DFT results

We ran r2SCAN on FeRbBrCl2 (I4/mcm) and found that its net magnetic moment μ is 0.00 μ_B/atom.
When Pt2Ir2Ba2B (Imm2) is calculated with r2SCAN, the crystal density is 12.19 g/cm^3, the E_coh per atom is 5.68 eV atom⁻¹ and the N(EF) is 0.50 per eV per atom.
When Na2FeF6 (P-31m) is calculated with r²SCAN+U, the crystal density is 3.17 g/cm^3 and the energy above the convex hull of competing phases is 31 meV atom⁻¹.
We ran PBE on B20 rhodium monosilicide (P2_13) and found that its net magnetic moment μ is 0.00 μ_B/atom.
We ran r²SCAN+D4 on SbSF (Pmc2_1) and found that its formation enthalpy is -1.22 eV atom⁻¹.
We ran r2SCAN on Pd4Y2P3 (I-4m2) and found that its average volume per atom is 17.6 Å3/atom.
We ran r²SCAN+rVV10 on CuHgTeBr (Pmma) and found that its calculated band gap is 1.04 eV.
When TiFe2SiB (Cmcm) is calculated with r2SCAN, the site magnetic moment (max.) is 1.88 μ_B, the saturation magnetization is 0.81 T, the abs((N_↑ − N_↓)/(N_↑ + N_↓)) at EF is 8 % and the energy gain of the FM state over the most stable alternative spin configuration is 14 meV per magnetic atom.
When MoAgF8 (I-4m2) is calculated with HSE06, the calculated band gap is 2.73 eV.
We ran r²SCAN+D4 on ordered AuBr0.75Cl0.25 (Cmm2) and found that its net magnetic moment μ is 0.00 μ_B/atom.
When NbCu2CsSe4 (Ama2) is calculated with PBE, the average volume per atom is 29.4 Å3/atom.
When Cd4Ti2O (P-3m1) is calculated with r2SCAN, the modulus of rigidity is 47 GPa and the elastic modulus (E) is 122 GPa.
When Rh2Mn2N (I4/mmm) is calculated with PBE, the crystal density is 9.21 g/cm^3, the energy above the convex hull of competing phases is 73 meV atom⁻¹, the E_coh per atom is 5.05 eV atom⁻¹ and the N(EF) is 0.95 per eV per atom.
When OsI2F4 (C2/m) is calculated with r2SCAN, the formation enthalpy is -1.29 eV atom⁻¹.
We ran r²SCAN+U on NaNiO2 (sodium nickelate) (P2_1/c) and found that its average volume per atom is 9.8 Å3/atom. In the lab, NaNiO2 (C2/m) shows a volume of 9.98 Å³/atom (diffraction).
We ran r²SCAN+D4 on 2H-MoSe2 (P63/mmc) and found that its calculated smallest direct bandgap minus fundamental bandgap of an isolated layer is 0.00 eV, its depth of the highest occupied state below the vacuum level in an isolated layer is 5.55 eV, its work function difference ΔΦ between the two faces of a free-standing layer is 0.00 eV, its calculated ΔEg (free-standing 1L − bulk) is 0.56 eV and its areal magnetization of an isolated monolayer is 0 μB per nm².
We ran r²SCAN+rVV10 on AlCuMn2 (P4/nmm) and found that its crystal density is 6.29 g/cm^3, its E_coh per atom is 3.89 eV atom⁻¹ and its N(EF) is 0.49 per eV per atom.
We ran r²SCAN+rVV10 on Sr2Sb2C6Se5 (R-3m) and found that its modulus of rigidity is 28 GPa and its elastic modulus (E) is 72.4 GPa.
When Al3Ni2Li (P-3m1) is calculated with r2SCAN, the formation enthalpy is -0.54 eV atom⁻¹.
When Cr7Ni2Sb8 (Cm) is calculated with r2SCAN, the crystal density is 7.09 g/cm^3, the energy above the convex hull of competing phases is 88 meV atom⁻¹, the E_coh per atom is 3.26 eV atom⁻¹ and the N(EF) is 0.42 per eV per atom.
We ran r2SCAN on Cr2Mn3Se6 (R-3) and found that its net magnetic moment μ is 0.00 μ_B/atom.
When Sc2BaF8 (Fm-3m) is calculated with r2SCAN, the εp of occupied Ba states is -7.50 eV.
When CuSr2H6 (I4/mmm) is calculated with r2SCAN, the crystal density is 4.04 g/cm^3, the E_coh per atom is 2.81 eV atom⁻¹ and the N(EF) is 0.12 per eV per atom.
When LiYF4 (P3) is calculated with r²SCAN0, the formation enthalpy is -4.10 eV atom⁻¹.
We ran PBE on HfTl4S4 (Cc) and found that its crystal density is 6.36 g/cm^3, its energy above the convex hull of competing phases is 36 meV atom⁻¹ and its E_coh per atom is 3.73 eV atom⁻¹.
When CdZnTe2 (P-4m2) is calculated with r2SCAN, the net magnetic moment μ is 0.00 μ_B/atom.
When La2ZnO2Cl4 (P-4m2) is calculated with r²SCAN+rVV10, the formation enthalpy is -2.82 eV atom⁻¹.
We ran r²SCAN with spin-orbit coupling, self-consistent on LiNbO3-type lithium osmate and found that its K (self-consistent r2SCAN+SOC) is 6.98 MJ/m³ and its MAE per magnetic atom (r2SCAN, self-consistent) is 2.131 meV.
When Sn12Ir4La (Im-3) is calculated with r2SCAN, the crystal density is 9.25 g/cm^3, the E_coh per atom is 4.45 eV atom⁻¹ and the N(EF) is 0.57 per eV per atom.
We ran PBE on FeF4 (iron(IV) fluoride) (P-1) and found that its site magnetic moment (max.) is 3.76 μ_B, its saturation magnetization is 0.22 T and its energy gain of the FM state over the most stable alternative spin configuration is -77 meV per magnetic atom.
We ran HSE06 on Ba2CrOsO6 (P-6m2) and found that its average volume per atom is 13.6 Å3/atom.
We ran HSE06 on Ba2Si5N8 (R3m) and found that its calculated band gap is 3.51 eV. In experiments on Ba2Si5N8 (Pmn21), the optical gap is 4.0 eV (reflection spectrum).